yttrium monoaluminate (space group Imma) by WC => theoretical min. direct gap 4.353 eV
face-centered cubic cobalt metal by GGA-PBEsol => average DOS within approximately ±0.2 eV of the Fermi level 1.139 states/eV per atom, mean carrier speed at the Fermi energy 3.766 10⁵ m/s, spin polarization near E_F -74.10 %, arithmetic mean of the Voigt and Reuss shear moduli 114.5 GPa, Young's modulus E in the Hill approximation 296.5 GPa, elastic tensor component C11 331.0 GPa; vs observed: Young's modulus 199.7 GPa (β (fcc), 298 K), C11 225 GPa (298 K); Co (ε, hexagonal, P63/mmc): shear modulus 76 GPa